Computed values

We ran PET-OMAD-S (machine-learned potential) on trigonal Ti3Nb3Al2C4 in P3m1, no. 156 and found that its shear modulus (Hill average) is 117.2 GPa, its Young's modulus (Hill average) is 285.5 GPa, its elastic constant C11 is 316.6 GPa, its elastic constant C12 is 86.68 GPa, its elastic constant C13 is 104.2 GPa and its elastic constant C33 is 298.8 GPa.
We ran rev-vdW-DF2 on WPtS2Se2 in C2/m and found that its formation energy is -0.33 eV per atom.
We ran SevenNet-0 (machine-learned potential) on rhombohedral Hf2SiN4 in R3m, no. 160 (remark: doubtful: it relaxed to a cell whose proportions differ from the given one's by over 8%) and found that its lowest optical phonon at the zone centre (negative if imaginary) is -131.4 cm⁻¹.
When monoclinic Hg2SeTe in P2, no. 3 is calculated with HSE06@PBE, the calculated smallest direct gap is 0.956 eV.
When trigonal Sr3MgNb2O9 in P-3m1, no. 164 is calculated with SevenNet-l3i5 (machine-learned potential), the formation energy is -2.86 eV per atom.
We ran MACE-MPA-0 (machine-learned potential) on rhombohedral CuGaCr2Se6 in R3, no. 146 (+1% uniaxial strain along [0001], other dimensions held) and found that its energy relative to the unstrained cell is 1.784 meV/atom and its uniaxial stress, positive in tension is -0.749 GPa.
We ran DFT (PBE) on valentinite (Sb2O3) and found that its volume is 17.9 Å³ per atom. Experiment gives it a volume of 16.56 Å³/atom (diffraction).
We ran HSE06 hybrid DFT on LiLaZrTiO6 in P2/m and found that its calculated smallest direct gap is 3.755 eV.
We ran EAM (force field) on α-Fe and found that its shear modulus (Hill average) is 80.38 GPa, its Young's modulus (Hill average) is 207.7 GPa, its elastic constant C11 is 227.7 GPa, its elastic constant C12 is 135.8 GPa and its elastic constant C44 is 116.8 GPa. As measured, it has a shear modulus of 81.6 GPa (293 K), a Young's modulus of 211 GPa (ferrite (bcc), 293 K, dynamic technique), a C11 of 230 GPa (bcc), a C12 of 135 GPa (α, single crystal, 298 K) and a C44 of 116 GPa (α (ferrite), single crystal).
When ilmenite LiNbO3 is calculated with DFT-LDA, the formation energy is -2.88 eV per atom. Experimentally, LiNbO3 (R3c) has a formation enthalpy of -1338 kJ/mol, or -2.774 eV/atom.
We ran r2SCAN+SOC on tetragonal ZnSnS2 in P4/nmm, no. 129 (at 2 GPa) and found that its density of states within about 0.2 eV of the Fermi level is 0.166 states/eV per atom.
We ran r2SCAN meta-GGA on monoclinic GeSn2N4 in P2_1/m, no. 11 (+3% uniaxial strain along [001], other dimensions held) and found that its energy relative to the unstrained cell is 8.376 meV/atom and its uniaxial stress, positive in tension is 6.236 GPa.